First-principles data

formula & symmetry & system & method & remark & result & experimental value \\
\hline
AgCNSe & No. 58 & - & PBEsol & - & strong optical absorption onset E_onset at 10 μm⁻¹ 3.237 eV; optical reflectance for 589 nm light 18.17 %; real refractive index (589 nm) 2.485; k (589 nm) 0.051; real refractive index (193 nm) 1.794; k (193 nm) 0.957 & - \\
CuMo5 & No. 12 & - & HSE06 & - & atomic volume 15.1 Å³/atom & - \\
FeN3O3Br & No. 186 & - & HISS & doubtful & hole conductivity effective mass (directional harmonic mean) 4.615 m_0 & - \\
NiFeTaTi & No. 216 & - & PBEsol & - & heat of formation -0.25 eV per atom & - \\
Al2MgGeO6 & No. 146 & - & HSE06 & - & atomic volume 9.0 Å³/atom & - \\
Cs2AgBiCl6 double perovskite & Fm-3m & -2.25% biaxial strain in the (001) plane, other dimensions held & DSH & - & calculated Eg 3.82 eV & unstrained Cs2AgBiCl6 (elpasolite (double perovskite), Fm-3m): band gap 2.77 eV (powder, indirect) \\
GaNiCoTa & No. 216 & - & PBEsol & - & D(E) averaged from about 0.2 eV below to about 0.2 eV above EF 0.975 states/eV per atom; mean carrier speed at the Fermi energy 2.149 10⁵ m/s & - \\
Al4IrRh3 & No. 123 & - & AM05 & - & atomic volume 13.1 Å³/atom & - \\
CsInAs & C2/m & - & TM & - & calculated minimum direct band gap 1.008 eV & - \\
LuScC3N6 & R3 & - & PBEsol & - & calculated Eg 3.15 eV & - \\
Ti6Si2BC & C2/m & - & r2SCAN & - & D(E) averaged from about 0.2 eV below to about 0.2 eV above EF 0.615 states/eV per atom & - \\
HoCo3B2 & P6/mmm & - & PBEsol & - & atomic volume 10.4 Å³/atom & volume 10.99 Å³/atom (diffraction) \\
SnSrSe2 & No. 26 & - & TASK & - & electron band mass 0.19 m_0 & - \\
Ta2GaC & R-3m & - & HSE06 & - & heat of formation -0.54 eV per atom & - \\
SnNiCu2 & No. 123 & under uniaxial strain of -4.5% in the [110] direction & r2SCAN & - & D(E) averaged from about 0.2 eV below to about 0.2 eV above EF 0.390 states/eV per atom; mean carrier speed at the Fermi energy 7.796 10⁵ m/s; E_strained − E_unstrained 18.68 meV/atom; uniaxial tensile stress (negative in compression) -11.19 GPa & - \\
In3GaS4Te2 & Cm & at 6 GPa & r2SCAN & - & unit-cell parameter a 12.80 Å; b 3.863 Å; c 11.09 Å; D_calc 5.291 g/cm³; mean NN distance 2.427 Å; distance from tellurium to the closest atom in its first coordination shell 2.567 Å & - \\
Sc3PBi2 & P-3m1 & - & PBEsol & - & heat of formation -0.97 eV per atom & - \\
Al8Ta & No. 139 & lattice fixed to that of CrAl8 & optB86b-vdW & - & D(E) averaged from about 0.2 eV below to about 0.2 eV above EF 0.541 states/eV per atom & - \\
MoMnP2 & No. 194 & - & PET-OMat-S (machine-learned potential) & without LO-TO splitting & highest-frequency Γ mode without LO–TO splitting 417 cm-1 & - \\
Al4Fe3 & No. 139 & - & HSE06 & - & heat of formation -0.12 eV per atom & - \\
Ir6NbTi5 & No. 71 & - & PBEsol & - & D(E) averaged from about 0.4 eV below to about 0.4 eV above EF 0.613 states/eV per atom; Voigt–Reuss–Hill shear modulus 102.8 GPa; VRH-averaged elastic modulus E 271.9 GPa; Hill-averaged Poisson ratio 0.322; vL (polycrystal) 5.298 km s⁻¹; transverse elastic wave velocity in the polycrystal 2.713 km s⁻¹ & - \\
Sr2Ni4Mg3Zn3 & Cmmm & - & OFR2 & - & D(E) averaged from about 0.4 eV below to about 0.4 eV above EF 0.495 states/eV per atom & - \\
BiCr2Te6 & No. 162 & - & HSE06 & - & max. atomic spin moment ms 3.158 μ_B & - \\
Pt2Nb3Hf3 & No. 25 & lattice fixed to that of Ta3Nb3Pt2 & r2SCAN+SOC & - & calculated Eg 0.00 eV & - \\